First-principles data

Calculations on La$_{4}$Zn$_{3}$Si$_{5}$ [P$\bar{6}$m2, No. 187] with r2SCAN meta-GGA yield a lattice parameter a of 4.191 angstrom and a cell length c of 17.55 angstrom.

With r2SCAN meta-GGA, we obtain for Zn substituting for Cu (4-fold site) in Cu$_{3}$InO$_{6}$ [Cmmm, No. 65] (site fraction 1/9) a lattice parameter a of 6.903 angstrom, a b-axis length of 9.693 angstrom, a cell length c of 3.128 angstrom, a mean dopant–neighbour distance over the 4 closest atoms of 1.876 angstrom and a ΔV$_{atom}$/V$_{atom}$ of 0.577 %.

With r2SCAN meta-GGA, we obtain for B substituting for Zn (site 1 of 2) in β-ZnP2 [P21/c] (1 in 8) a lattice parameter a of 8.565 angstrom, a b-axis length of 7.182 angstrom, a cell length c of 7.500 angstrom, a mean dopant–neighbour distance over the 4 closest atoms of 2.075 angstrom and a ΔV$_{atom}$/V$_{atom}$ of -4.423 %.

With DFT (PBEsol), we obtain for Se substituting for Te in SnSTe [I4$_{1}$md, No. 109] (site fraction 1/8) a lattice parameter a of 7.583 angstrom, a cell length c of 11.08 angstrom, a mean dopant–neighbour distance over the 4 closest atoms of 2.899 angstrom and a ΔV$_{atom}$/V$_{atom}$ of -0.814 %.

With r2SCAN+rVV10, we obtain for Ti substituting for As (6-fold site) in As2Se3 [C2/m] (8.33% Ti) a lattice parameter a of 13.64 angstrom, a b-axis length of 3.787 angstrom, a cell length c of 9.433 angstrom, a mean dopant–neighbour distance over the 6 closest atoms of 2.588 angstrom and a ΔV$_{atom}$/V$_{atom}$ of 0.646 %.

With r2SCAN meta-GGA, we obtain for Mn substituting for Ni (site 1 of 2) in FePdNi$_{6}$ [P$\bar{6}$m2, No. 187] (site fraction 1/18) a lattice parameter a of 5.056 angstrom, a cell length c of 4.114 angstrom, a mean dopant–neighbour distance over the 12 closest atoms of 2.550 angstrom and a ΔV$_{atom}$/V$_{atom}$ of 1.162 %.

With r2SCAN meta-GGA, we obtain for PdAu$_{4}$Ag$_{4}$ [I4/mmm, No. 139] a lattice parameter a of 8.702 angstrom and a cell length c of 4.053 angstrom.

With HSE06 hybrid DFT, we obtain for stannite Cu2HgSiTe4 [I-42m] a lattice parameter a of 6.153 angstrom and a cell length c of 11.92 angstrom. In the lab, Cu2HgSiTe4 (I-42m) shows a = 6.095 Å (tetragonal).

With r2SCAN meta-GGA, we obtain for Bi substituting for Te (site 2 of 7) in CdZn7SeTe7 [P1] (1 in 14) a lattice parameter a of 4.272 angstrom, a b-axis length of 8.358 angstrom, a cell length c of 13.52 angstrom, a mean dopant–neighbour distance over the 4 closest atoms of 2.706 angstrom and a ΔV$_{atom}$/V$_{atom}$ of 0.297 %.

Calculations on TiGa [I41/amd] with r2SCAN meta-GGA yield a lattice parameter a of 3.681 angstrom, a cell length c of 19.27 angstrom, a ρ of 5.985 g/cm³, an average nearest-neighbor distance of 2.556 angstrom and a minimum atomic pair distance r$_{min}$ of 2.482 angstrom.

Calculations on Ta substituting for Sc in ScPt$_{2}$Ag [I4/mmm, No. 139] (site fraction 1/8) with r2SCAN meta-GGA yield a lattice parameter a of 4.109 angstrom, a cell length c of 7.768 angstrom, a mean dopant–neighbour distance over the 12 closest atoms of 2.827 angstrom and a ΔV$_{atom}$/V$_{atom}$ of -0.483 %.

Calculations on Ag substituting for Sn in D019 Ti$_{3}$Sn (Ag doping level: 16.7%) with r2SCAN meta-GGA yield a lattice parameter a of 5.864 angstrom, a cell length c of 4.753 angstrom, a mean dopant–neighbour distance over the 12 closest atoms of 2.919 angstrom and a ΔV$_{atom}$/V$_{atom}$ of -0.768 %.

Calculations on La$_{2}$IrRh$_{3}$Ga$_{4}$ [C222, No. 21] with r2SCAN meta-GGA yield a lattice parameter a of 6.094 angstrom, a b-axis length of 6.098 angstrom and a cell length c of 10.12 angstrom.

Calculations on Cd substituting for Al in L21 Co$_{2}$FeAl (site fraction 1/8) with r2SCAN meta-GGA yield a lattice parameter a of 5.694 angstrom, a mean dopant–neighbour distance over the 8 closest atoms of 2.535 angstrom and a ΔV$_{atom}$/V$_{atom}$ of 1.874 %.

With r2SCAN meta-GGA, we obtain for Fe$_{10}$O$_{11}$ [P$\bar{1}$, No. 2] (remark: not the ground state) a lattice parameter a of 5.130 angstrom, a b-axis length of 6.620 angstrom and a cell length c of 6.832 angstrom.

Calculations on Mn$_{2}$FeGaC [P2/m, No. 10] with r2SCAN meta-GGA yield a lattice parameter a of 3.735 angstrom, a b-axis length of 4.011 angstrom and a cell length c of 4.011 angstrom.

With r2SCAN meta-GGA, we obtain for In3Al2N4As [Cm] a lattice parameter a of 6.104 angstrom, a b-axis length of 3.519 angstrom, a cell length c of 14.73 angstrom, a ρ of 5.608 g/cm³, an average nearest-neighbor distance of 2.048 angstrom and an avg. NN distance (N) of 1.988 angstrom.

With r2SCAN meta-GGA, we obtain for Sr substituting for La in LaYRu$_{2}$Si$_{2}$ [P4mm, No. 99] (Sr doping level: 25%) a lattice parameter a of 4.232 angstrom, a cell length c of 6.903 angstrom, a mean dopant–neighbour distance over the 10 closest atoms of 3.264 angstrom and a ΔV$_{atom}$/V$_{atom}$ of 0.754 %.

With r2SCAN+D3(BJ), we obtain for Se substituting for S in HfSnS$_{2}$Te$_{2}$ [P$\bar{3}$m1, No. 164] (site fraction 1/8) a lattice parameter a of 3.808 angstrom, a cell length c of 12.71 angstrom, a mean dopant–neighbour distance over the 3 closest atoms of 2.715 angstrom and a ΔV$_{atom}$/V$_{atom}$ of 1.006 %.

Calculations on Ba$_{2}$GeO$_{4}$ [P2$_{1}$/m, No. 11] with HSE06 hybrid DFT yield a lattice parameter a of 5.937 angstrom, a b-axis length of 6.087 angstrom and a cell length c of 7.491 angstrom.

Calculations on Si substituting for Pt in PtIn2 [Fm-3m] (6.25% Si) with r2SCAN meta-GGA yield a lattice parameter a of 6.412 angstrom, a mean dopant–neighbour distance over the 8 closest atoms of 2.843 angstrom and a ΔV$_{atom}$/V$_{atom}$ of 0.372 %.

With r2SCAN meta-GGA, we obtain for Pd2In3 [P-3m1] a lattice parameter a of 4.548 angstrom and a cell length c of 5.573 angstrom. Experiment gives it a = 4.537, c = 5.508 Å.

Calculations on N substituting for O (site 3 of 3) in KLaTi$_{2}$O$_{6}$ [P4/mmm, No. 123] (N doping level: 16.7%) with DFT (PBEsol) yield a lattice parameter a of 3.896 angstrom, a cell length c of 7.929 angstrom, a mean dopant–neighbour distance over the 2 closest atoms of 1.945 angstrom and a ΔV$_{atom}$/V$_{atom}$ of 2.065 %.

Calculations on Sb substituting for W in NbW3CN3 [P-6m2] (1 in 9) with r2SCAN meta-GGA yield a lattice parameter a of 5.855 angstrom, a cell length c of 2.893 angstrom, a mean dopant–neighbour distance over the 6 closest atoms of 2.381 angstrom and a ΔV$_{atom}$/V$_{atom}$ of 3.466 %.

With r2SCAN meta-GGA, we obtain for Sc$_{2}$CoSi$_{2}$ [P4/mbm, No. 127] a lattice parameter a of 6.138 angstrom, a cell length c of 4.183 angstrom, a ρ of 4.321 g/cm³, an average nearest-neighbor distance of 2.485 angstrom and a minimum atomic pair distance r$_{min}$ of 2.372 angstrom.

With HSE06 hybrid DFT, we obtain for Cs$_{2}$CdGeO$_{4}$ [I$\bar{4}$, No. 82] a lattice parameter a of 6.179 angstrom, a cell length c of 8.308 angstrom, a ρ of 5.390 g/cm³, an average nearest-neighbor distance of 2.144 angstrom and an avg. NN distance (O) of 1.764 angstrom.

Calculations on V3Mo5N8 [P-3m1] with r2SCAN meta-GGA yield a lattice parameter a of 5.627 angstrom and a cell length c of 5.520 angstrom.

With DFT (PBEsol), we obtain for BaMnPF [P4/nmm, No. 129] a lattice parameter a of 3.947 angstrom and a cell length c of 9.342 angstrom. In the lab, it shows a = 4.179 Å (powder).

With r2SCAN+rVV10, we obtain for As substituting for Mo in orthorhombic MoO$_{3}$ (As doping level: 25%) a lattice parameter a of 13.50 angstrom, a b-axis length of 3.660 angstrom, a cell length c of 3.917 angstrom, a mean dopant–neighbour distance over the 4 closest atoms of 1.800 angstrom and a ΔV$_{atom}$/V$_{atom}$ of -2.247 %.

With r2SCAN meta-GGA, we obtain for Ta$_{2}$RuAl$_{3}$ [P6$_{3}$/mmc, No. 194] a lattice parameter a of 5.116 angstrom, a cell length c of 8.075 angstrom, a ρ of 9.868 g/cm³, an average nearest-neighbor distance of 2.649 angstrom and a minimum atomic pair distance r$_{min}$ of 2.512 angstrom.

With r2SCAN+D3(BJ), we obtain for hexagonal ZnIn$_{2}$S$_{4}$ [P$\bar{3}$m1, No. 164] a lattice parameter a of 3.881 angstrom and a cell length c of 24.78 angstrom. As measured, ZnIn2S4 (P-3m1) has a = 3.85, c = 24.68 Å (polytype IIa, 300 K).

With DFT (PBEsol), we obtain for B substituting for Si (site 2 of 3) in TaSi$_{3}$C$_{4}$ [P3m1, No. 156] (site fraction 1/12) a lattice parameter a of 3.130 angstrom, a cell length c of 10.43 angstrom, a mean dopant–neighbour distance over the 4 closest atoms of 1.747 angstrom and a ΔV$_{atom}$/V$_{atom}$ of -2.232 %.